When TiW₃Al₂C₂ (P3m1, No. 156) is calculated with GGA-PBEsol, the elastic stiffness c33 is 345.4 GPa, the elastic stiffness c44 is 151.7 GPa, the Poisson's ratio (Hill) is 0.246, the longitudinal sound velocity v_l (polycrystalline) is 5.813 km s⁻¹, the isotropic aggregate V_S is 3.376 km s⁻¹ and the Θ_D (elastic) is 473.1 K.
When cubic Pb₂MgWO₆ is calculated with PBEsol0, the theoretical minimum direct band gap is 4.636 eV.
We ran GGA-PBEsol on Ti₂CN (R3m, No. 160) (on the lattice of Hf2CN) and found that its basal-plane ρλ is 14.30 10⁻¹⁶ Ω m² and its bulk resistivity × MFP, c direction is 14.12 10⁻¹⁶ Ω m².
When Cu₂InAlO₄ (R3̄m, No. 166) is calculated with GGA-PBEsol (remark: doubtful), the hole effective mass (harmonic mean over directions) is 2.750 m0.
We ran GGA-PBEsol on chalcopyrite AgAlTe₂ and found that its lattice parameter a is 6.284 angstrom, its lattice constant c is 12.12 angstrom, its density is 5.414 g/cm3 and its average distance from each atom to its closest neighbor is 2.662 angstrom. Measurements on AgAlTe2 (I-42d) find a = 6.309, c = 11.85 Å (chalcopyrite, 298 K).
When AlGaNAs (Pmm2, No. 25) is calculated with GGA-PBEsol (remark: doubtful), the electron-phonon coupling constant λ is 0.386 and the electron mean free path at 300 K is 8.342 nm.
We ran GGA-PBEsol on Nb₂CSn MAX phase and found that its V/N is 16 Å^3/atom.
We ran GGA-PBEsol on hexagonal-diamond Ge (P63/mmc) and found that its lattice parameter a is 3.997 angstrom, its lattice constant c is 6.589 angstrom, its density is 5.292 g/cm3, its average distance from each atom to its closest neighbor is 2.452 angstrom, its minimum distance from Ge to its nearest neighbors is 2.452 angstrom and its maximum distance from Ge to its first-shell neighbors is 2.466 angstrom. Experiment gives Ge (P63/mmc) a = 3.986, c = 6.577 Å (nanostructure, synchrotron X-ray diffraction). Experiment gives Ge (fcc, Fd-3m) a density of 5.32 g/cm³ (293 K).